Simulation summary

| Formula | Space group | Theory | Volume per atom [Å³/atom] | experimental value |
|---|---|---|---|---|
| triclinic Y6CoBr10 | P-1, No. 2 | DFT-HSE06 | 32 | - |
| Fe4Si3Ge | Im-3m | DFT-r2SCAN | 11 | - |
| orthorhombic Sc4AlAs3Se3 | Pmm2, No. 25 | DFT-PBEsol | 28 | - |
| kotulskite (PdTe) | P63/mmc | vdW-DF3-opt1 | 21 | volume = 21.17 Å³/atom (diffraction) |